DFT-r2SCAN predicts that the (010) surface of Y2InSn3 in Cmmm has a WF of 3.56 eV.
DFT-r2SCAN predicts that iron aluminum boride (FeAlB) in Pmma has a largest local moment of 1.53 Bohr magnetons, a magnetic polarization J of 0.26 T, an abs((N_↑ − N_↓)/(N_↑ + N_↓)) at EF of 21 % and a min(E_non-FM) − EFM of -17 meV per magnetic atom.
In the lab, Bi2GeO5 (Cmc21) shows a volume of 14.46 Å³/atom (diffraction). DFT-HSE06 gives Bi2GeO5 in Cmc21 a V/N of 14.9 Å3/atom.
DFT-r2SCAN predicts that the (114) surface of MgCd3S4 in P-4m2 has an E_vac − E_VBM of 6.33 eV.
the study of doping limits (r2SCAN+rVV10, against HSE06's band edges) gives HgCd3Te4 in P-43m an n-type doping limit below the conduction band minimum of -0.13 eV, a p-type doping limit above the VBM of -0.15 eV and a lower of the n-type and p-type doping limits of -0.15 eV.
r2SCAN+U gives Li16Mn7SiTe8O48 in R3 a largest local moment of 2.62 Bohr magnetons, a magnetic polarization J of 0.33 T and a min(E_non-FM) − EFM of 2 meV per magnetic atom.
DFT-r2SCAN gives the (111) face of praseodymium holmium silicide (Pr2HoSi2) in P4/mbm a WF of 3.62 eV.
r2SCAN+rVV10 gives Sc2(CN2)3 in R-3c a V/N of 13.3 Å3/atom.
DFT-r2SCAN gives Bi3ZrGe6O18 in P3 a bulk elastic modulus of 57 GPa.
In the lab, the (110) surface of GaP (F-43m) shows a surface energy of 1.5 J/m² (single crystal, (110) face, indentation bend fracture). r2SCAN+rVV10 predicts that the (110) surface of zinc-blende GaP in F-43m has a surface energy per unit area of 1.06 J m-2.
DFT-r2SCAN predicts that a neutral V_{Cu} center in Cu2CdSiTeSe3 in Cm (Cu-rich regime) has a ΔEf of 0.12 eV.
DFT-r2SCAN predicts that molybdenum nickel silicide (Mo9NiSi6) in I-42m has a magnetization M of 0.00 μB/atom.
PBEsol with ACBN0's U's predicts that calcium iron fluoride (CaFeF5) in P21/c has a calculated ACBN0 band gap of 3.06 eV.
B3LYP gives lutetium bismuth oxide (LuBiO4) in P4/nbm a formation enthalpy of -2.06 eV per atom.
DFT-r2SCAN gives the (116) face of Sc-Ta-Ru compound Sc3TaRu4 in I4/mmm a WF of 3.87 eV.
DFT-r2SCAN predicts that the (203) face of Hf-Nb-Mo compound HfNb6Mo2 in C2/m has a WF of 4.52 eV.
DFT-HSE06 predicts that potassium scandium selenide (KScSe2) in R-3m has a V/N of 26.2 Å3/atom.
DFT-r2SCAN gives Zr3BN in Cmcm a formation enthalpy of -1.07 eV per atom.
DFT-HSE06 predicts that Ca2Si2As3P in C2 has a magnetization M of 0.00 μB/atom.
In experiments on TiFe2 (P63/mmc), the formation enthalpy is -81.6 kJ/mol (at 298 K, by solution calorimetry). DFT-r2SCAN gives C14 Laves phase TiFe2 in P63/mmc a formation enthalpy of -0.21 eV per atom.
DFT-r2SCAN gives Ca2GaGeN in P21/m a formation enthalpy of -0.69 eV per atom.
r2SCAN+U gives a Cu_{i} center in barium nickel uranium oxide (Ba2NiUO6) in Fm-3m a binding energy of an extra copper atom to the host lattice of -2.86 eV, a relaxation volume Ω_rel of an interstitial copper atom of 17.9 Å^3 and a ΔM_tot of the cell on adding one Cu atom of 1 Bohr magnetons.
DFT-r2SCAN gives the (121) face of Ce-Ag-Sn compound Ce3Ag4Sn4 in Immm (remark: on (121), N next to Ce, H to Ce and Sn) a ΔE‡_diss(NH3*, r²SCAN) of 1.22 eV, a dissociative adsorption barrier of gas-phase NH3 (r2SCAN) of 0.17 eV, a r2SCAN dissociative adsorption energy of NH3 (adjacent fragments) of -0.21 eV and a transition-state energy ETS for dissociative adsorption of NH3 (r²SCAN) of 0.168 eV.
Experiment gives Sr2MnGe2OS6 (P-421m) a band gap of 3.2 eV (powder, diffuse reflectance). DFT-HSE06 predicts that melilite-type Sr2MnGe2OS6 has a calculated bandgap of 3.46 eV.